Calculated properties

| Crystal | Space group | System | Functional | Remark | Result | observed |
|---|---|---|---|---|---|---|
| InBN2 | #115 | - | DFT (PBE) | - | incompressibility 204 GPa | - |
| TiOF | #166 | +1% biaxial strain in the (0001) plane | PET-OMat-S (machine-learned potential) | - | cell volume per atom 10.5 Å^3/atom | - |
| LuAuSSe | #160 | - | SevenNet-l3i5 (machine-learned potential) | - | lowest zone-centre optic mode frequency (negative when imaginary) 48.96 1/cm | - |
| LaTaN2O | Fmmm | - | HSE06@PBE | - | calculated Eg^dir 1.886 eV | LaTaN2O (alloy, Imma): band gap 2.0 eV (optical measurement) |
| GaAl5N6 | R3 | - | DFT (PBE) | - | elastic constant C13 93.57 GPa; elastic constant C33 362.9 GPa; elastic constant C44 106.6 GPa; Poisson's ratio (Voigt–Reuss–Hill average) 0.243; empirically estimated Vickers hardness 17.84 GPa; longitudinal wave velocity of the polycrystalline aggregate 9.712 km s⁻¹ | - |
| ordered Cd0.5Hg0.5Te | #156 | -1% biaxial strain in the (0001) plane | DFT-LDA | - | lowest zone-centre optic mode frequency (negative when imaginary) 22.07 1/cm | - |
| Sn3ZrS8 | - | 2D form, +0.75% uniaxial strain in its plane, at right angles to a shortest lattice vector | PBE0@PBE | - | conduction band minimum below the vacuum level 5.31 eV | - |
| PbHfNP | - | sheet, +3% biaxial strain in its plane | DFT (PBEsol) | - | electronic density of states near the Fermi level (within about 0.2 eV) 0.172 states/eV per atom | - |
| ordered Hf0.25Zr0.75C | #12 | - | RPBE | - | cell volume per atom 13.1 Å^3/atom | - |
| SnHfS3O | #8 | +2.4% uniaxial strain along [010] | HSE06@PBE | - | calculated Eg^dir 1.479 eV | - |
| W3MoO12 | Cm | at 5 GPa | CHGNet 0.3.0 (machine-learned potential) | - | cell volume per atom 14.1 Å^3/atom | - |
| In2CS | #166 | - | DFT (PBE) | doubtful: it includes the strain energy of another functional's geometry | heat of formation 0.42 eV atom⁻¹ | - |
| Ag7Zn | #25 | - | MACE-MPA-0 (machine-learned potential) | - | Voigt–Reuss–Hill shear modulus 23.58 GPa; E_VRH 64.30 GPa | - |
| InYBN3 | #107 | - | PET-OMat-S (machine-learned potential) | - | heat of formation 0.02 eV atom⁻¹ | - |
| ordered NbAs0.5P0.5 | #7 | -0.75% uniaxial strain along [001] | DFT (PBEsol) | - | E(ε) − E(0) 0.617 meV/atom; uniaxial normal stress (compression negative) -1.540 GPa | - |
| GaGeTe | - | sheet | MS2 | - | IP 5.17 eV | - |
| SnSi3O8 | Fmm2 | on the lattice of GeSi3O8 | DFT (PBEsol) | - | conduction-band effective mass 1.10 m₀ | - |
| MoSSe | P-3m1 | -4.5% biaxial strain in the (0001) plane | DFT-LDA | - | lowest zone-centre optic mode frequency (negative when imaginary) 33.81 1/cm | - |
| wurtzite AlN | P63mc | - | HSE06@PBE | - | calculated Eg^dir 5.722 eV | band gap 6.2 eV (wurtzite, 300 K, direct) |
| pyrite-type FeTe2 | #205 | - | DFT (PBE) | doubtful: the average over energy may be far from the value at the Fermi level itself, and can even change the other way | electronic density of states near the Fermi level (within about 0.4 eV) 0.337 states/eV per atom | - |
| SiSn | F-43m | - | AM05 | - | calculated Eg^dir 0.402 eV | - |
| ordered Zr0.5Ti0.5N | #166 | - | DFT-LDA | - | electronic density of states near the Fermi level (within about 0.2 eV) 0.406 states/eV per atom; mean Fermi velocity ⟨vF⟩ 6.655 10⁵ m/s | - |
| MnP-type FeP | Pnma | +2.25% shear strain between [010] and [001] | DFT (PBE) | doubtful | electronic density of states near the Fermi level (within about 0.2 eV) 0.218 states/eV per atom | - |
| Ba4Hf3ZrO10S2 | P4mm | +2% biaxial strain in the (001) plane | DFT (PBE) | - | cell volume per atom 17.1 Å^3/atom | - |
| Nb2Se3Te | P-3m1 | P-3m1 order with 20% unlike pairs | DFT (PBE) | - | electronic density of states near the Fermi level (within about 0.4 eV) 0.734 states/eV per atom | - |
| Rb2TeBrF6 | #225 | on the lattice of Cs2TeBrF6 | r2SCAN meta-GGA | - | electronic density of states near the Fermi level (within about 0.2 eV) 0.402 states/eV per atom | - |
| Ga2AlP3 | I-4m2 | +1.5% biaxial strain in the (001) plane | GFN1-xTB (tight binding) | - | cell volume per atom 22.4 Å^3/atom | - |
| ordered GeS0.5Se0.5 | #11 | -1.6% uniaxial strain along [100] | GLLB-SC | - | conduction-band effective mass 0.27 m₀ | - |
| HgZnSSe | R3m | -2.4% uniaxial strain along [0001] | DFT (PBEsol) | - | strain averaged over the two transverse directions 0.868 % | - |
| HCrO2 | #31 | - | DFT-LDA | not the ground state | calculated band gap Eg 0.63 eV | HCrO2 (phase not stated): optical gap 3.0 eV (n-type inner layer of passive film on Cr, pH 8.5 buffer, photocurrent spectroscopy) |
| SiTi | I-4m2 | on the lattice of SiGa | MS2 | - | electronic density of states near the Fermi level (within about 0.2 eV) 0.355 states/eV per atom; mean Fermi velocity ⟨vF⟩ 4.214 10⁵ m/s | - |
| wurtzite BeSe | #186 | - | GFN1-xTB (tight binding) | - | Voigt–Reuss–Hill shear modulus 69.37 GPa; E_VRH 165.1 GPa; elastic constant C11 187.9 GPa; elastic constant C12 48.63 GPa; elastic constant C13 26.41 GPa; elastic constant C33 219.9 GPa | - |